Simulation summary

PBEsol gives Co4Pt (space group I4/m, No. 87) a magnetic moment per atom of 1.40 μB per atom. PBEsol gives PrAsTe (space group Pnma, No. 62) a magnetic moment per atom of 0.67 μB per atom. HISS gives CoAgCu4 (space group P4mm, No. 99) (remark: doubtful: the run may have ended in a false, metastable or unconverged electronic or spin state) a magnetic moment per atom of 0.39 μB per atom. r²SCAN predicts that Mn4CoTe6 (space group R-3) has a magnetic moment per atom of 1.73 μB per atom. PBEsol gives a (001)-cut slab of silver nickelate (AgNiO2) (film thickness ~7 Å, plane indexed on the ordered lattice, Au replacing the outermost Ag atoms) a magnetic moment per atom of 0.25 μB per atom. HSE06 gives MnFeSn4 (space group I422) a magnetic moment per atom of 0.90 μB per atom. HSE12s predicts that CaMnFeGe2 (space group I-4m2, No. 119) has a magnetic moment per atom of 1.35 μB per atom. LDA predicts that the (100) surface of ScFe4As2 (space group P42/mnm) (3.5 Å film) has a magnetic moment per atom of 1.22 μB per atom. HSE06 gives a (100) slab of double perovskite strontium copper tungstate (slab thickness = 8.0 Å) a magnetic moment per atom of 0.10 μB per atom. PBEsol gives iron monoboride (FeB) (space group Pnma, No. 62) a magnetic moment per atom of 0.55 μB per atom. In experiments on it, the net moment is 0.55 μB/atom (from magnetic isotherms, on a polycrystal). TASK predicts that a (100) slab of Ni2Ge3O8 (space group C2/m, No. 12) (slab thickness = 14.1 Å) has a magnetic moment per atom of 0.31 μB per atom. PBEsol predicts that a (100) slab of PrSF (space group P4/nmm, No. 129) (slab thickness = 5.8 Å) has a magnetic moment per atom of 0.67 μB per atom. LDA predicts that a (001) slab of rock-salt americium phosphide (slab thickness = 14.0 Å) has a magnetic moment per atom of 3.00 μB per atom. WC gives MgNi5 (space group Cmmm, No. 65) a magnetic moment per atom of 0.34 μB per atom. HSE06 predicts that a (110) slab of Fe3Co2Ni3 (space group P4mm, No. 99) (slab thickness = 6.9 Å) has a magnetic moment per atom of 1.98 μB per atom. PBEsol predicts that a (100) slab of Co3Si (space group Pmmn, No. 59) (slab thickness = 5.9 Å) has a magnetic moment per atom of 0.94 μB per atom. LDA gives a sheet of VSnS4 (space group P2/c) (2 layers) a magnetic moment per atom of 0.16 μB per atom. r²SCAN predicts that Ti5TaCo4 (space group P4/mmm, No. 123) has a magnetic moment per atom of 0.35 μB per atom. v2-sregTM gives a (001) slab of CoSeS (space group P213, No. 198) (slab thickness = 5.6 Å) a magnetic moment per atom of 0.33 μB per atom. vdW-DF2 gives a (100) slab of CeCuOS (space group P4/nmm, No. 129) (slab thickness = 3.8 Å) a magnetic moment per atom of 0.25 μB per atom. r²SCAN gives a (010) slab of MnIr5 (space group Cmmm, No. 65) (slab thickness = 11.4 Å) a magnetic moment per atom of 0.40 μB per atom. MS1 gives a (110) slab of CrPd3Au (space group C2/c, No. 15) (slab thickness = 8.6 Å) (remark: not the ground state) a magnetic moment per atom of 0.73 μB per atom. PBEsol gives the (010) surface of MnSnSb2O8 (space group Cmmm) (3.4 Å film) (remark: not the ground state) a magnetic moment per atom of 0.26 μB per atom. r²SCAN gives Sr3IrO6 (space group C2/m, No. 12) a magnetic moment per atom of 0.30 μB per atom. LDA predicts that a (110) slab of Mn2IrAl (space group F-43m, No. 216) (slab thickness = 6.2 Å) has a magnetic moment per atom of 1.85 μB per atom. LDA+U predicts that Li3SbNi2O6 (space group C2/m, No. 12) has a magnetic moment per atom of 0.33 μB per atom. r²SCAN predicts that a (100) slab of Ir2Co (space group C2/m, No. 12) (slab thickness = 14.0 Å) has a magnetic moment per atom of 0.94 μB per atom. r²SCAN predicts that a (11-20) slab of ilmenite nickel titanate (slab thickness = 10.0 Å) (remark: not the ground state) has a magnetic moment per atom of 0.40 μB per atom. r²SCAN gives Mn4Fe8CoNi (space group C2, No. 5) a magnetic moment per atom of 2.82 μB per atom. vdW-DF-cx gives the (110) surface of Ta5Fe (space group P4/mmm) (9.0 Å film) a magnetic moment per atom of 0.07 μB per atom. HSEsol gives the (0001) surface of Fe3Si (space group P63/mmc) (6.1 Å film) a magnetic moment per atom of 1.98 μB per atom. HSE06 predicts that a (11-20) slab of Co3Cu (space group R-3m, No. 166) (slab thickness = 4.9 Å) (remark: doubtful: the cells may be in different spin or electronic states, so their differences needn't come from the stated change) has a magnetic moment per atom of 1.52 μB per atom.